Calculated properties

SnSTe (P3m1, No. 156), uniaxial strain ε = +3% along [0001] / r²SCAN+D3(BJ) / mean ε_trans -0.309 %
V2SSe3 (P3m1, No. 156), under biaxial strain of -1% in the (0001) plane / LDA / theoretical band gap 0.0 eV
MoN (P63/mmc, No. 194) / r²SCAN / mean density of states in a window of roughly ±0.2 eV centred on EF 0.362 states/eV per atom
SnGeSi3 (R3m, No. 160), under biaxial strain of +2% in the (0001) plane / MACE-MPA-0 (machine-learned potential) / energy relative to the unstrained structure 7.738 meV/atom / ⟨σ∥⟩ (tension positive) 2.553 GPa
BaCaHfZrO6 (Pmmm, No. 47), pressurized to 6 GPa / PET-MAD-S 1.6 (machine-learned potential) / average volume per atom 14 Å³ per atom
Fe3Pd (P-6m2, No. 187) / GGA-PBE / net magnetic moment μ 2.1 Bohr magnetons per atom
MoSSe, sheet / GGA-PBEsol / theoretical band gap 1.7 eV
Ga3P2As (P3m1) / PET-OMAD-S (machine-learned potential) / average volume per atom 21 Å³ per atom
TiO2-II (Pbcn, No. 60), uniaxial strain ε = -3% along [010] / GGA-PBE / longest Ti bond length in the first coordination shell 2.090 Å / mean ε_trans 0.890 %
CaLaScO4 (I4mm) / SevenNet-l3i5+D3(BJ) (machine-learned potential) / lowest zone-center optical phonon frequency (negative if imaginary) -187.4 cm^-1
InAlB2N4 (Pm, No. 6), under biaxial strain of +3% in the (010) plane / PET-OMat-S (machine-learned potential) / average volume per atom 11 Å³ per atom
HfTiO4 (P21212) / LAK / harmonic mean of the directional hole effective masses 1.702 m₀
Cu6SbAsS8 (Pm, No. 6), under biaxial strain of -2.4% in the (100) plane / GGA-PBE / longest Cu bond length in the first coordination shell 2.303 Å / εzz (z normal to the (100) plane) 1.537 %
SiSn (R3m, No. 160) / r²SCAN / average volume per atom 27 Å³ per atom
stannite Cu2MnSnS4 (I-42m), +1.5% uniaxial strain along [100], other dimensions held / GGA-PBE / mean density of states in a window of roughly ±0.2 eV centred on EF 0.117 states/eV per atom / spin polarization near the Fermi level 18.27 % / largest local spin magnetic moment μ_spin 3.985 Bohr magnetons / energy relative to the unstrained structure 1.465 meV/atom; vs experiment: unstrained Cu2MnSnS4 (I-42m): ordered moment = 4.28 μB (single crystal, for Mn, 2 K, single-crystal neutron diffraction)
Ni2InBi (P4mm), at 16 GPa / GGA-PBEsol / theoretical band gap 0.0 eV
V3WO8 (Cmmm, No. 65), in the unit cell of Nb3WO8 / r²SCAN / nearest-neighbor distance averaged over all atoms 1.957 Å / average nearest-neighbor distance at the 6-coordinate V site 2.048 Å
IrCu3Al8 (C222, No. 21), under biaxial strain of -1.5% in the (010) plane / PET-OMAD-S (machine-learned potential) / average volume per atom 15 Å³ per atom
FeCoPd2 (Fm-3m, No. 225) / EAM (force field) (remark: without LO-TO splitting) / top zone-centre optical mode 229 cm^-1
HfSeS (P-3m1), +1.5% biaxial strain in the (0001) plane / r²SCAN+rVV10 (remark: without LO-TO splitting) / top zone-centre optical mode 315 cm^-1
KYHf2O6 (Fm-3m, No. 225) / GGA-PBE / νH 0.269 / longitudinal sound speed in the polycrystalline material 6.427 km s⁻¹ / transverse sound velocity vt of the polycrystalline aggregate 3.616 km s⁻¹ / Debye characteristic temperature from elastic data 497.4 K
orthorhombic SiS2 (Ibam, No. 72), under biaxial strain of +2.4% in the (001) plane / PBE+D2 / harmonic mean of the directional hole effective masses 1.714 m₀
Sr2ZrCAs4 (C2/m) / r²SCAN / mean density of states in a window of roughly ±0.2 eV centred on EF 0.475 states/eV per atom
InAlPAs (Pmm2) / GGA-PBEsol / unit-cell edge length a 4.066 Å / lattice constant b 4.091 Å / c lattice constant 5.769 Å / mass per unit volume 4.286 g/cm³ / nearest-neighbor distance averaged over all atoms 2.451 Å